| Compound | Symmetry | Case | Functional | Remark | Result | lab value |
|---|---|---|---|---|---|---|
| BaPd2Sb2 | I4/mmm, no. 139 | - | hybrid DFT (HSE06) | - | calculated energy gap 0.00 eV | - |
| ZnGeSe3 | R-3, no. 148 | - | hybrid DFT (HSE06) | - | crystal density 5.105 g/cm³; ⟨dNN⟩ 2.423 Å; cell parameter a 6.440 Å; unit-cell parameter c 20.37 Å; Se-site bond length averaged over the 3 nearest neighbours 2.498 Å | - |
| Nb3Au5 | P4/mmm, no. 123 | - | BEEF-vdW | - | mean density of states in a window of roughly ±0.2 eV centred on EF 0.854 states/eV per atom | - |
| Hf4FeZn3 | P4/mmm, no. 123 | ferromagnetic configuration | DFT-PBEsol | - | bulk elastic modulus 135 GPa | - |
| AsCl3 | P21/c, no. 14 | under 8 GPa | TM | - | electron effective mass 1.28 m_e | - |
| Mn3Ru4Zn | R-3m, no. 166 | - | PET-OMat-S (machine-learned potential) | - | C44 77.06 GPa; Poisson's ratio (Voigt–Reuss–Hill average) 0.302; longitudinal acoustic velocity (polycrystalline average) 5.609 km s⁻¹; transverse elastic wave velocity in the polycrystal 2.987 km s⁻¹; Debye characteristic temperature from elastic data 418.8 K | - |
| Y2Ni3RhB4C2 | C222, no. 21 | - | MACE-MPA-0 (machine-learned potential) | - | ΔHf -0.56 eV/atom | - |
| montroydite (HgO) | - | +1.5% axial strain along [100] at fixed cross-section | r2SCAN+rVV10 | doubtful | hole conductivity effective mass (directional harmonic mean) 1.238 m_e | - |
| UPtSn | P-62m, no. 189 | under uniaxial strain of +1.5% in the [1-100] direction | DFT (r2SCAN) | - | volume per atom 22.7 Å^3/atom | unstrained UPtSn (F-43m): volume = 24.14 Å³/atom (diffraction) |
| Na2O8IBr | I-4m2, no. 119 | - | MACE-MPA-0+D3(BJ) (machine-learned potential) | doubtful: it relaxed to a cell whose proportions differ from the given one's by over 8% | volume per atom 16.0 Å^3/atom | - |
| Sr3Sb2O8 | R-3m | +2% biaxial strain in the (0001) plane, other dimensions held | DFT-PBEsol | doubtful | hole conductivity effective mass (directional harmonic mean) 2.832 m_e | - |
| VMnIrRh | Pmmm, no. 47 | (001) in-plane biaxial strain of +1.5% | DFT-PBEsol | doubtful | orbital magnetic moment μL of the most magnetic species 0.035 μ_B; strain energy per atom 7.589 meV atom⁻¹; avg. in-plane stress (+ = tension) 6.061 GPa | - |
| K5AgAs2 | R-3m, no. 166 | - | DFT-PBEsol | - | ΔHf -0.34 eV/atom | - |
| Rb2NaBi | P63/mmc, no. 194 | - | DFT (LDA) | - | volume per atom 39.4 Å^3/atom | - |
| Sn4Si7C | Pm, no. 6 | (010) in-plane biaxial strain of +2% | PET-OMAD-S (machine-learned potential) | - | strain energy per atom 7.249 meV atom⁻¹; avg. in-plane stress (+ = tension) 2.608 GPa | - |
| NaCuMnSe2 | Cm, no. 8 | ε_biax = +1.6% in the (001) plane, all other strains zero | DFT-PBEsol | doubtful | hole conductivity effective mass (directional harmonic mean) 0.336 m_e | - |